Simulation summary

| crystal | space group | system | theory | remark | result | experimental value |
|---|---|---|---|---|---|---|
| Si3C | P-3m1 | +3% [11-20] uniaxial strain | MEAM (force field) | without LO-TO splitting | maximum zone-center phonon frequency (no LO-TO splitting) 805 cm^-1 | - |
| InCl2Br | C2/m | - | HSE06+BSE | - | binding energy of the lowest Q = 0 exciton 1.306 eV; first bright exciton energy E_X 3.441 eV; 589 nm refractive index with excitonic contributions included 2.034 | - |
| K3OI | Pm-3m | - | DFT-LDA | - | volume per atom 27 A^3/atom | volume 29.49 Å³/atom (diffraction) |
| Au4Cu3 | I4/mmm | - | EAM (force field) | doubtful: it relaxed to a cell whose proportions differ from the given one's by over 8% | lowest Γ-point phonon frequency excluding acoustic modes (imaginary reported as negative) 45.87 cm^-1 | - |
| ZnHOF | Pmn21 | - | DFT-LDA | - | mean high-frequency relative permittivity 3.042; mean long-wavelength refractive index 1.744 | - |
| GeSi3 | P-6m2 | - | PET-OMAD-S (machine-learned potential) | - | C44 40.10 GPa; Voigt-Reuss-Hill Poisson ratio ν_VRH 0.258; empirical Vickers hardness estimate 7.200 GPa; longitudinal wave velocity of the polycrystalline aggregate 6.794 km s⁻¹; aggregate shear-wave velocity V_S 3.883 km s⁻¹; elastic-constant Debye temperature T_D 468.6 K | - |
| WMo2 | P-1 | -1.5% biaxial strain in the (010) plane | HISS | - | computed band gap 0.0 eV | - |
| Ag3Pt5 | Amm2 | - | MACE-MPA-0 (machine-learned potential) | without LO-TO splitting | maximum zone-center phonon frequency (no LO-TO splitting) 179 cm^-1 | - |
| Sr8Co3Ru | Pm-3m | - | DFT (PBEsol) | - | ΔH_f 0.6 eV/atom | - |
| Ta6C5 | C2/m | biaxially strained by -1% in the (001) plane | BEEF-vdW | - | volume per atom 12 A^3/atom | - |
| Cu2InScO4 | C2/m | - | r2SCAN meta-GGA | - | density 5.505 g cm⁻³; average nearest-neighbor distance 1.905 angstrom; cell parameter a 11.62 angstrom; unit-cell edge length b 3.260 angstrom; c lattice constant 5.668 angstrom; lattice angle β of the conventional cell 99.55 ° | - |
| K2GaYO4 | P2/m | - | DFT (PBEsol) | - | mean high-frequency relative permittivity 3.862; mean long-wavelength refractive index 1.965 | - |
| Hf3VN4 | Pmmm | - | MACE-MPA-0 (machine-learned potential) | - | volume per atom 11 A^3/atom | - |
| V3Ta2MoC6 | P4mm | - | r2SCAN meta-GGA | - | volume per atom 10 A^3/atom | - |
| Hf2ZrGa3 | Cmmm | biaxially strained by +0.75% in the (001) plane | MACE-MPA-0 (machine-learned potential) | - | E(ε) − E(0) 0.955 meV per atom; ⟨σ_∥⟩ (tension positive) 1.087 GPa | - |
| Hf2NbIn | P4/mmm | - | HSE06 hybrid DFT | doubtful: it includes the strain energy of another functional's geometry | ΔH_f -0.2 eV/atom | - |
| YAgGa | P63/mmc | - | DFT (PBEsol) | - | lowest Γ-point phonon frequency excluding acoustic modes (imaginary reported as negative) 45.46 cm^-1 | - |
| Sr4PBiO | I4mm | - | PBEsol+D3 | - | conduction-band effective mass 0.20 mₑ | - |
| osmium tetroxide | I-42m | - | HSE06+D3 | - | computed band gap 4.6 eV | - |
| Hf5Mg | P4/mmm | - | HISS | - | near-Fermi-level density of states (DOS, window half-width ≈ 0.2 eV) 0.769 states/eV per atom | - |
| LaInSeS | Pm | - | HSE06 hybrid DFT | - | computed E_g^dir 1.440 eV | - |
| CaAgI2Br | C2 | - | HSE06 hybrid DFT | without LO-TO splitting | maximum zone-center phonon frequency (no LO-TO splitting) 182 cm^-1 | - |
| cobalt trifluoride | R-3c | - | PBEsol+SOC | - | maximum local spin moment 2.354 μB; largest magnitude of the atomic orbital moment μ_L 0.191 μB | ordered moment 4.4 μB (rhombohedral VF3 type, for Co, neutron diffraction) |
| Li2ZrF6 | P-31m | - | MS0 | - | computed band gap 7.3 eV | - |